DFT results

Co2GeSi (#4) by PET-OMat-S (machine-learned potential) => V/N 11.7 Å³ per atom
(100)-oriented GaSb surface (#119), d_slab = 13.6 Å by r2SCAN+D3(BJ) => work function Φ 4.29 eV; vs measured: GaSb (F-43m): work function 4 eV (single crystal, (100) face, p-type)
orthorhombic NiGe (Pnma), (001) surface, 8.6 Å film by GGA-PBEsol => nearest-neighbor distance averaged over all atoms 2.333 Å, vertical distance between the film's topmost and bottommost nuclei 7.454 Å, minimum distance between any two atoms 2.323 Å
(0001)-oriented Ag3AuS2 surface (#155), d_slab = 11.0 Å by GGA-PBEsol => CBM depth below vacuum 4.85 eV
anatase IrO2 by GGA-PBEsol => ΔEf -0.58 eV atom⁻¹; vs measured: IrO2 (P42/mnm): formation enthalpy -242.7 kJ/mol, or -0.8385 eV/atom (298.15 K)
hcp Zn by GGA-PBEsol => near-Fermi-level density of states (DOS, window half-width ≈ 0.4 eV) 0.182 states/eV per atom
hexagonal TaSi2 by r²SCAN => near-Fermi-level density of states (DOS, window half-width ≈ 0.2 eV) 0.339 states/eV per atom
MgTiAgTl, (110)-oriented film, approx. thickness 10 Å, Ga instead of the outermost Tl by r²SCAN => spin polarization near the Fermi level 28.46 %, maximum spin magnetic moment on a single atom 1.145 μB
(110)-oriented H4NBr phase IV surface, d_slab = 8.4 Å by GGA-PBEsol => ionization potential (IP) 5.57 eV
β-H2NiO2, 2D sheet, 3L by HSE06 => computed band gap 3.17 eV; vs measured: bulk H2NiO2 (P-3m1): band gap 3.5 eV (powder, UV-Vis diffuse reflectance edge)
(010)-oriented PtNiSi2 surface (#26), d_slab = 11.6 Å by GGA-PBE => work function Φ 4.81 eV
Cs2SnBrClI4 (#107) by GGA-PBE (remark: doubtful: the gap is so narrow that the bands may be inverted) => electron effective mass m* 0.29 m₀
AuCu5, (001) film, about 13 Å thick ({111} on the underlying cubic axes), with Mg for the outermost Cu by r²SCAN => work function Φ 3.67 eV
(100)-oriented tetragonal ZrAl3 surface, d_slab = 10.0 Å by r²SCAN => work function Φ 4.34 eV; vs measured: ZrAl3 (phase not stated): work function 3.31 eV (1400 K, approximate)
(11-20)-oriented 6R-CaGe2 surface (#166), d_slab = 8.0 Å by LAK => computed band gap 0.00 eV
PdAu (#166) by LDA => ΔEf -0.05 eV atom⁻¹
(11-20)-oriented Mg4CdSe5 surface (#160), d_slab = 8.5 Å by AM05 => CBM depth below vacuum 3.53 eV
(100)-oriented GeSiO4 surface (#65), d_slab = 15.3 Å by PBE0@PBE => computed band gap 5.65 eV
ZrSnS4, 2D sheet by PET-MAD-S 1.6 (machine-learned potential) => ΔEf -1.12 eV atom⁻¹
ScAlSb2 (#160) by PET-OMAD-S (machine-learned potential) => elastic tensor component C44 1.97 GPa, Poisson's ratio from the Hill-averaged bulk and shear moduli 0.424
(001)-oriented Cr2TiS4 surface (#12), d_slab = 10.6 Å by r2SCAN+rVV10 => near-Fermi-level density of states (DOS, window half-width ≈ 0.2 eV) 0.612 states/eV per atom, spin polarization near the Fermi level 69.94 %, maximum spin magnetic moment on a single atom 2.572 μB
HfMoN2 (#187), neutral Mo monovacancy (VMo), 32-atom cell, chemical potentials of the pure elements by PET-OMat-S (machine-learned potential) => defect formation enthalpy ΔHf -0.22 eV
MgCdGa4O8 (#216), Sn at the Ga position (SnGa), 12.5% Sn-doped by GGA-PBE => cell parameter a 8.728 Å, average of the 6 shortest interatomic distances from the doping site 2.138 Å, change in cell volume per atom 3.946 %
zinc-blende GaBi (#216) by PBE+D3 => near-Fermi-level density of states (DOS, window half-width ≈ 0.4 eV) 0.128 states/eV per atom